Simulation summary

N4Sc3Zr [Pm-3m] by DFT (r2SCAN) => theoretical bandgap 0.0 eV
GeTe [Pnma] by r2SCAN+D4 => theoretical bandgap 0.4 eV [measured: GeTe (R3m): optical gap = 0.8 eV (crystalline, approximate absorption edge, probably Burstein-shifted above the true gap)]
O12PbSnTi2W2 [Pc] by DD-r2SCANH with spin-orbit coupling => theoretical bandgap 2.9 eV
AsP [P3m1] by DFT (r2SCAN) => theoretical bandgap 0.6 eV [measured: AsP (alloy, Cmce): band gap = 0.23 eV (FTIR absorption)]
ordered Sn0.375Ge0.5Si0.125 [C2] by hybrid DFT (HSE06) => theoretical bandgap 0.6 eV
CdBrCl [R3m] by HSE06+D3 => theoretical bandgap 4.2 eV
K6MgCl8 [I4/mmm] by DD-RSH-CAM => theoretical bandgap 8.5 eV
Nd3O14PbSn3Ta [C2/c] by hybrid DFT (HSE06) (remark: 4f levels left out) => theoretical bandgap 3.5 eV
BeNb2O4 [P63/mmc] by DFT (r2SCAN) => theoretical bandgap 1.8 eV
palladium disulfide [P-3m1] by HSE06+D3 => theoretical bandgap 0.0 eV [measured: PdS2 (Pbca): band gap = 0.7 eV]
AlLaN2 [P3121] by DD-RSH-CAM with spin-orbit coupling => theoretical bandgap 4.0 eV
Cu8MgO16Y3 [P1] by r2SCAN+U => theoretical bandgap 0.3 eV
CdLi5NbRh4Sc4Sn5 [I-4], start: r²SCAN by GW (G0W0@r2SCAN) => theoretical bandgap 1.0 eV
LaNiTe4Y3 [R3m] by DFT (r2SCAN) => theoretical bandgap 0.0 eV
Pt2VO6 [I4/m] by r2SCAN+U => theoretical bandgap 1.3 eV
3R-molybdenum(IV) sulfide [R3m] by DD-r2SCANH with spin-orbit coupling => theoretical bandgap 1.4 eV